Calculations on AgCuInSn (space group Pm) (-2% axial strain in the [001] direction) with PBEsol yield a volume of 19.4 Å³ per atom.

Calculations on C2GePb (space group P-4m2) with LDA yield a volume of 14.7 Å³ per atom.

With PBEsol, we obtain for CdPbS3Sn (space group I4mm) a volume of 23.4 Å³ per atom.

With r2SCAN, we obtain for CHfMo2N2 (space group P3m1) (external pressure of 2 GPa) a volume of 12.5 Å³ per atom.

With PBE+D3(BJ), we obtain for 1T-molybdenum disulfide (space group P-3m1) a volume of 16.8 Å³ per atom. As measured, MoS2 (R3m) has a volume of 17.68 Å³/atom (diffraction).

Calculations on ordered Ga0.25In0.75P (space group Cm) with r2SCAN yield a volume of 24.3 Å³ per atom.

Calculations on GeO3Zn2 (space group P3m1) with LDA yield a volume of 12.6 Å³ per atom.

With MACE-MPA-0 (machine-learned potential), we obtain for Ba2O6PbSn (space group P4/mmm) (+1.5% axial strain in the [100] direction) a volume of 15.7 Å³ per atom.

Calculations on calcium titanate (space group P4mm) with SCAN yield a volume of 11.7 Å³ per atom. As measured, CaTiO3 (Pnma) has a volume of 11.17 Å³/atom (diffraction).

Calculations on body-centered cubic niobium with r2SCAN yield a volume of 18.3 Å³ per atom. Measurements on it find a volume of 18.56 Å³/atom (diffraction).

With vdW-DF-cx, we obtain for LiAg2Cd (space group Fm-3m) a volume of 17.1 Å³ per atom.

Calculations on ordered Rb0.5K0.5LaS2 (space group C2/m) with PBE yield a volume of 30.3 Å³ per atom.